Calculated properties

CrOs3 [P6_3/mmc]; r²SCAN; ρ_calc: 19.11 g cm⁻³; ΔE vs. competing phases: 60 meV atom⁻¹; cohesion energy: 6.90 eV/atom; N(EF): 0.83 per eV per atom
In2V2O7 [C2/m]; HSE; atomic volume: 13.3 Å3/atom
Ti2TaGe2 [P4/mbm], (221) slab; r²SCAN; workfunction: 4.25 eV
chalcopyrite copper aluminum diselenide; r2SCAN+rVV10; atomic volume: 21.4 Å3/atom; vs lab value: volume = 21.54 Å³/atom (diffraction)